PET-OMat-S (machine-learned potential) run on Pu2Fe (P-62m) finished: V/N = 20.8 Å³ per atom
HSEsol run on SrCu (No. 194) finished: V/N = 30.9 Å³ per atom
PET-OMat-S (machine-learned potential) run on Ba₂Li₆In (No. 164), uniaxial strain ε = -1.5% along [0001] finished: V/N = 28.6 Å³ per atom
DFT-PBEsol run on Co₂PdPtNi₅ (No. 2), P1̄-ordered, unlike-pair fraction 100% (remark: doubtful: it relaxed to a cell whose proportions differ from the given one's by over 8%) finished: V/N = 11.5 Å³ per atom
r2SCAN+D3(BJ) run on ZrSnPt₃Se₁₀ (No. 156) finished: V/N = 22.8 Å³ per atom
DFT-PBEsol run on L21 MnPd₂Sn finished: V/N = 15.8 Å³ per atom [observed: volume 16.25 Å³/atom (diffraction)]
DFT-HSE06 run on rock-salt tantalum carbide, uniaxial strain ε = -0.8% along [110] finished: V/N = 11.0 Å³ per atom [observed: unstrained TaC (Fm-3m): volume 11.04 Å³/atom (diffraction)]
BEEF-vdW run on Pt10InPb (Pmmm) finished: V/N = 17.0 Å³ per atom